layered hexagonal aluminum nitride, -2.4% uniaxial strain along [0001] by SCAN → calculated smallest direct gap 4.011 eV [measured: AlN (F-43m): smallest direct gap = 5.93 eV (film, spectroscopic ellipsometry)]
Ba<sub>3</sub>SnTi<sub>2</sub>O<sub>9</sub> (barium tin titanium oxide) (space group #123), at 16 GPa by DFT (PBE) → volume 12.5 Å³ per atom
Sr2NbWO6 (space group P4/m), at 4 GPa by r2SCAN+rVV10 → density of states within about 0.2 eV of the Fermi level 0.237 states/eV per atom
CaMgCl<sub>4</sub> (calcium magnesium chloride) (space group #12) by r2SCAN+D4 → hole mass (harmonic mean over directions) 1.298 m_e
In4AlN5 (space group C2/m) by DFT (PBEsol) → shortest distance from Al to its first shell of neighbours 2.146 Å, longest distance from Al to its first shell of neighbours 2.155 Å
TaP (tantalum phosphide) (space group #187) by DFT-LDA → density of states within about 0.2 eV of the Fermi level 0.148 states/eV per atom
MgCdSe<sub>2</sub> (magnesium cadmium selenide) (space group #160), on the lattice of MgZnSe2 by PET-OMAD-S (machine-learned potential) (remark: without LO-TO splitting) → top optical phonon 326 cm⁻¹
MgS<sub>2</sub> (magnesium sulfide) (space group #166), started as R-3m by r2SCAN meta-GGA → lowest optical phonon at the zone centre (negative if imaginary) 167.5 cm⁻¹, mean electronic relative permittivity 5.382, long-wavelength refractive index (mean over directions) 2.320
hcp Sc (space group P63/mmc), at 1.5 GPa by r2SCAN meta-GGA → density of states within about 0.2 eV of the Fermi level 1.874 states/eV per atom, mean Fermi velocity 2.448 10⁵ m/s
WS<sub>2</sub> (tungsten disulfide), nanosheet, +1% biaxial strain in its plane by r2SCAN meta-GGA → energy relative to the unstrained cell 3.219 meV/atom, mean in-plane stress, positive in tension 1.847 N/m
MgZn<sub>2</sub>Te<sub>3</sub> (magnesium zinc telluride) (space group #156), +1.6% biaxial strain in the (11-20) plane by r2SCAN meta-GGA → volume 30.8 Å³ per atom
Sr3GaNbO7 (space group I4mm), +2% biaxial strain in the (001) plane by r2SCAN meta-GGA → calculated band gap 0.74 eV